Calculated properties

Compound & Symmetry & Case & Functional & Remark & Result & experiment \\
\hline
monoclinic Li$_2$WO$_3$(TeO$_3$) & #14 & r2SCAN-optimized structure & G0W0 and the Bethe-Salpeter equation, for the lowest exciton, which may be dark or indirect & - & calculated optical bandgap (E$_g$^opt) 4.48 eV & - \\
diaspore (AlO(OH)) & Pnma & - & revPBE+D3 & - & lattice parameter along the a axis 9.450 Å; cell length b 2.851 Å; lattice constant c 4.379 Å & a = 9.421, b = 2.845, c = 4.401 Å (diffraction, on the paper's own axes) \\
calcite-type FeBO3 & R-3c & - & PBE+U & in its own antiferromagnetic order & net magnetization 0.00 μB per atom & - \\
β-triniobium octabromide & - & - & rVV10 & - & formation energy per atom -0.93 eV/atom & - \\
triclinic barium zinc pyrophosphate & #2 & - & B3LYP & of the electrons alone, at long wavelengths & index of refraction 1.63; birefringence 0.0520 & - \\
α-tin monoxide & #129 & - & B3LYP & it relaxed far from the starting structure & calculated E$_g$^dir 3.56 eV & smallest direct gap = 2.27 eV \\
β-yttrium fluoride & - & - & BLYP & - & V/N 13.4 Å³/atom & volume = 11.96 Å³/atom (diffraction) \\
wurtz-stannite Cu$_2$MgSiS$_4$ & - & r2SCAN-optimized structure & DD-RSH-CAM with spin-orbit coupling & - & calculated energy band gap 3.82 eV & band gap = 3.2 eV (orthorhombic) \\
RuB2-type osmium diboride & - & - & LAK & - & orientation-averaged shear modulus G 183 GPa; isotropic modulus of elasticity E 460 GPa; isotropic Poisson's ratio 0.254; elastic modulus C$_{11}$ 558 GPa; elastic modulus C$_{12}$ 167 GPa; elastic modulus C$_{13}$ 119 GPa & Young's modulus = 410 GPa (polycrystal, nanoindentation) \\
hexagonal Eu$_9$MgB$_{20}$O$_{41}$S$_2$ & #176 & - & PBE+D3 & - & lattice parameter along the a axis 8.287 Å; lattice constant c 25.081 Å & - \\
B2 iron monoaluminide & - & - & BEEF-vdW & in its own antiferromagnetic order & net magnetization 0.00 μB per atom & - \\
monoclinic praseodymium calcium oxyborate & #8 & - & r2SCAN+D4 & 4f levels left out & calculated energy band gap 5.03 eV & - \\
CsCl-type ammonium chloride & #215 & - & vdW-DF-cx & - & calculated energy band gap 5.21 eV & - \\
orthorhombic cesium lead bromide & - & - & r²SCAN & - & compression modulus 19 GPa & bulk modulus = 17.5 GPa (orthorhombic perovskite, 300 K, high-pressure synchrotron powder XRD) \\
tetragonal lutetium nickel borocarbide & #139 & - & rVV10 & - & V/N 10.8 Å³/atom & - \\
CsCuS6 & P-1 & - & r2SCAN+rVV10 & - & V/N 24.7 Å³/atom & volume = 25.24 Å³/atom (diffraction) \\